formula & space group & system & lab value & theory & remark & volume [Å³ per atom] \\
\hline
Sr4Ti3O10 & I4/mmm & at 12 GPa & - & PBEsol & - & 11.7 \\
CaO & - & - & volume 13.92 Å³/atom (300 K, diffraction) & LDA & - & 13.1 \\
Mn2Co4AlGe & R-3m & - & - & optPBE-vdW & - & 11.7 \\
NpAl3 & Pm-3m, #221 & +1.5% axial strain in the [110] direction & - & r²SCAN & not the ground state & 19.3 \\
BaAl2ZrO6 & R32, #155 & P = 3 GPa & - & rigid-ion Morse (force field) & - & 10.7 \\
Sn2S3Se & C2/m & -1% biaxial strain in the (001) plane & - & r2SCAN+D3(BJ) & - & 23.9 \\
FePt6Au & P4/mmm, #123 & - & - & LDA & - & 14.6 \\
Cu2CdHfSe4 & I-42m, #121 & +1% axial strain in the [001] direction & - & MACE-MPA-0 (machine-learned potential) & - & 25.2 \\
Cd2HgZnS4 & Pm & -1.5% biaxial strain in the (001) plane & - & Stillinger-Weber (force field) & - & 23.2 \\
Hf4Se5S3 & Pm & Pm order with 33% unlike pairs & - & PET-OMAD-S+D3(BJ) (machine-learned potential) & - & 21.9 \\
Ru2MoNiAl4 & P4mm, #99 & - & - & PBEsol & - & 13.3 \\
TaAgZn6 & P4/mmm, #123 & - & - & PBEsol & - & 14.6 \\
ZnTi2O4 & Cmcm & - & - & r²SCAN & - & 9.9 \\
TiSiO4 & I4_1/a, #88 & +3% axial strain in the [110] direction & - & r²SCAN & - & 8.9 \\
In4NPAs2 & P3m1, #156 & P = 2 GPa & - & PBEsol & - & 23.4 \\
Ag2GeSSe2 & Cmc2_1, #36 & biaxial ε_∥ = +1.2%, (001) plane & - & r²SCAN & - & 24.7 \\